Simulation summary

Q: What does MACE-MPA-0 (machine-learned potential) give for ZnSiN₂ [P6̄m2, #187]?
A: The lowest Γ-point phonon frequency excluding acoustic modes (imaginary reported as negative) is -444.5 1/cm.

Task: estimate the PBE result for NiCuZn₂ [Pmmm, #47].
Answer: lowest Γ-point phonon frequency excluding acoustic modes (imaginary reported as negative) 127.4 1/cm

Q: What does PET-OMat-S+D3(BJ) (machine-learned potential) give for As₂Se₃ [C2/m, #12] (on the lattice of As2Te3)?
A: The lowest Γ-point phonon frequency excluding acoustic modes (imaginary reported as negative) is 32.91 1/cm.

Q: What does r2SCAN give for ThAl₂C [R3̄m, #166]?
A: The lowest Γ-point phonon frequency excluding acoustic modes (imaginary reported as negative) is -280.8 1/cm.

Q: What does MACE-MPA-0 (machine-learned potential) give for ordered CuAl₀.₂₅Ga₀.₇₅O₂ [P3̄m1, #164]?
A: The lowest Γ-point phonon frequency excluding acoustic modes (imaginary reported as negative) is 32.04 1/cm.

Task: estimate the SevenNet-l3i5 (machine-learned potential) result for FeRu [P4/mmm] (+0.5% uniaxial strain along [100]).
Answer: lowest Γ-point phonon frequency excluding acoustic modes (imaginary reported as negative) 105.9 1/cm

Task: estimate the PET-OMat-S+D3(BJ) (machine-learned potential) result for Cd4Se3Te [P3m1] (-3% uniaxial strain along [0001]).
Answer: lowest Γ-point phonon frequency excluding acoustic modes (imaginary reported as negative) 21.71 1/cm

Q: What does r2SCAN give for Mg2C [Fm-3m]?
A: The lowest Γ-point phonon frequency excluding acoustic modes (imaginary reported as negative) is 383.2 1/cm.

Task: estimate the CHGNet 0.3.0 (machine-learned potential) result for zincblende InAs [F4̄3m, #216] (+2.4% biaxial strain in the (111) plane).
Answer: lowest Γ-point phonon frequency excluding acoustic modes (imaginary reported as negative) 113.6 1/cm

Task: estimate the MACE-MPA-0 (machine-learned potential) result for SmYAu₂Bi₄ [P4mm, #99].
Answer: lowest Γ-point phonon frequency excluding acoustic modes (imaginary reported as negative) 16.15 1/cm

Task: estimate the PET-MAD-S 1.6 (machine-learned potential) result for ordered YGa₀.₇₅Al₀.₂₅N₂ [P4̄, #81].
Answer: lowest Γ-point phonon frequency excluding acoustic modes (imaginary reported as negative) 122.4 1/cm

Task: estimate the PBEsol result for tetragonal BaTiO₃ [P4mm, #99] (+1.5% biaxial strain in the (100) plane).
Answer: lowest Γ-point phonon frequency excluding acoustic modes (imaginary reported as negative) -186.2 1/cm, one-third of the trace of the high-frequency dielectric tensor 6.127 and directionally averaged long-wavelength refractive index 2.475
In experiments on unstrained BaTiO3 (P4mm), the refractive index is 2.4 (average). In experiments on unstrained BaTiO3 (tetragonal perovskite, P4mm), the electronic permittivity is 5.3 (single crystal, ellipsometry).

Q: What does GFN1-xTB (tight binding) give for ordered Sb₀.₅As₂.₅Ga₂ [I4̄, #82]?
A: The lowest Γ-point phonon frequency excluding acoustic modes (imaginary reported as negative) is 39.26 1/cm.

Task: estimate the SevenNet-l3i5 (machine-learned potential) result for WMoRu₃Co₃ [Pm, #6].
Answer: lowest Γ-point phonon frequency excluding acoustic modes (imaginary reported as negative) 56.01 1/cm

Q: What does MACE-MPA-0 (machine-learned potential) give for Ca₄ZnO₅ [I4/mmm, #139]?
A: The lowest Γ-point phonon frequency excluding acoustic modes (imaginary reported as negative) is -167.3 1/cm.

Task: estimate the PET-OMAD-S+D3(BJ) (machine-learned potential) result for WMoS2Se2 [P-6m2] (+0.5% biaxial strain in the (0001) plane).
Answer: lowest Γ-point phonon frequency excluding acoustic modes (imaginary reported as negative) 36.04 1/cm